Calculated properties

GGA-PBEsol run on fluorite-type cobalt disilicide finished: mean atomic volume = 12.5 Å³/atom; vs measured: volume = 12.87 Å³/atom (diffraction)
GGA-PBE run on ordered Ge₀.₅Si₀.₅O₂ (C222₁, no. 20) finished: mean atomic volume = 15.3 Å³/atom
PET-OMat-S (machine-learned potential) run on ZnCdSn2As2P2 (P1) finished: mean atomic volume = 26.2 Å³/atom
PET-MAD-S 1.6 (machine-learned potential) run on ordered Ga₀.₅Al₀.₅Sb (R3m, no. 160) finished: mean atomic volume = 29.2 Å³/atom
SevenNet-l3i5 (machine-learned potential) run on orthorhombic strontium stannate (Pnma, no. 62) finished: mean atomic volume = 13.8 Å³/atom; vs measured: volume = 13.13 Å³/atom (diffraction)
GGA-PBEsol run on RuPd (P4/mmm, no. 123) finished: mean atomic volume = 13.9 Å³/atom
GGA-PBE run on Be2Zn2Se3Te (Pmm2) finished: mean atomic volume = 21.7 Å³/atom
rev-vdW-DF2 run on InGa₂AlP₂As₂ (Pm, no. 6) finished: mean atomic volume = 23.5 Å³/atom
GGA-PBEsol run on NaLiY₂Se₄ (C2/m, no. 12) finished: mean atomic volume = 23.6 Å³/atom
PET-MAD-S 1.6 (machine-learned potential) run on Ge3Sn4Si (Cm) finished: mean atomic volume = 30.1 Å³/atom
GGA-PBEsol run on AlAsO4 (P3121) finished: mean atomic volume = 13.9 Å³/atom; vs measured: volume = 13.68 Å³/atom (diffraction)
GGA-PBE run on TaMoO4 (P21/c) finished: mean atomic volume = 11.6 Å³/atom